crystal, symmetry, functional, volume [Å³ per atom], measured
AgRuTaO5, Pc, DFT (r2SCAN), 12, -
copper(II) phosphate, P21/c, DFT (r2SCAN), 11, Cu3(PO4)2 (P-1): volume 10.82 Å³/atom (diffraction)
HfWO5, P21/c, r2SCAN+rVV10, 12, -
Mg5P2Te2, P-3m1, r2SCAN+rVV10, 22, -
rhodium(III) sulfide, R-3, DFT (r2SCAN), 17, Rh2S3 (Pbcn): volume 15.54 Å³/atom (diffraction)
AlIrO3, P21/c, DFT (r2SCAN), 10, -
BaZrSe3, Pnma, r2SCAN+rVV10, 28, -
MgAgAs, Pnma, r2SCAN+rVV10, 19, MgAgAs (F-43m): volume 20.25 Å³/atom (diffraction)